Calculated properties

Q: What does GGA-PBEsol give for face-centered cubic W?
A: The mean density of states in a window of roughly ±0.2 eV centred on EF is 1.270 states/eV per atom and the mean Fermi speed is 4.914 10⁵ m/s.

Task: estimate the r²SCAN result for Sn2Si7C (space group P1).
Answer: d_max from Si to its first coordination shell 2.585 Å

Q: What does GGA-PBE give for NbTiN (niobium titanium nitride) (space group No. 31)?
A: The formation energy from the elements is -1.14 eV atom⁻¹.

Q: What does LDA give for AlN (aluminum nitride) (space group No. 216)?
A: The average volume per atom is 10.3 Å³ per atom.
In experiments on AlN (P63mc), the volume is 10.43 Å³/atom (diffraction).

Q: What does LDA give for RhCo2 (space group C2/m) (-3% uniaxial strain along [010], other dimensions held)?
A: The mean density of states in a window of roughly ±0.2 eV centred on EF is 1.659 states/eV per atom, the electron spin polarization in an energy window around EF is -1.74 % and the largest on-site spin moment is 1.434 Bohr magnetons.

Q: What does PET-OMat-S+D3(BJ) (machine-learned potential) give for Sr2NbInO6 (strontium niobium indium oxide) (space group No. 225) (at 4.5 GPa)?
A: The average volume per atom is 13.6 Å³ per atom.
As measured, Sr2NbInO6 (P21/c) at ambient pressure has a volume of 13.35 Å³/atom (diffraction).

Task: estimate the GGA-PBE result for FeCoB (iron cobalt boride) (space group No. 38) (+1.5% uniaxial strain along [100]).
Answer: average volume per atom 8.9 Å³ per atom

Q: What does r²SCAN give for HfTa2N3 (hafnium tantalum nitride) (space group No. 164) (on the lattice of HfZr2N3)?
A: The mean density of states in a window of roughly ±0.2 eV centred on EF is 0.398 states/eV per atom.

Task: estimate the GGA-PBE result for B2 TiRu (space group No. 221) (+1.6% biaxial strain in the (110) plane).
Answer: average volume per atom 14.9 Å³ per atom
Measurements on unstrained TiRu (Pm-3m) find a volume of 14.47 Å³/atom (diffraction).

Q: What does GGA-PBE give for Sr3CdFe2O6 (strontium cadmium iron oxide) (space group No. 12) (-0.8% biaxial strain in the (100) plane)?
A: The average volume per atom is 14.4 Å³ per atom.

Q: What does r2SCANh give for ordered Cd0.5Zn0.5S0.5Se0.5 (space group No. 25) (+1.6% uniaxial strain along [001], other dimensions held)?
A: The calculated E_gap is 1.88 eV.
In experiments on Cd0.5Zn0.5S0.5Se0.5 (wurtzite, P63mc), the band gap is 2.45 eV (film, 300 K, optical transmission).

Q: What does PBE0@PBE give for α-BeCl2 (space group No. 72) (+1.5% uniaxial strain along [001])?
A: The calculated E_gap is 8.63 eV.